Formula, Symmetry, lab value, Method, Enthalpy of formation [eV per atom]
YCoSn, #189, -, r2SCAN meta-GGA, -0.4
orthorhombic platinum monogermanide, -, formation enthalpy = -91 kJ/mol (by direct synthesis calorimetry), r2SCAN meta-GGA, -0.5
KTmS2, #166, -, r2SCAN+rVV10, -2.2
HfAlSi, #63, -, r2SCAN meta-GGA, -0.5
Hg2ZnAu2Te4, #121, -, r2SCAN+rVV10, -0.1
KSnSb, P63mc, -, r2SCAN meta-GGA, -0.4
WMoSe2S2, #187, -, r2SCAN+rVV10, -0.8
AlSbTe, #62, -, r2SCAN+rVV10, -0.3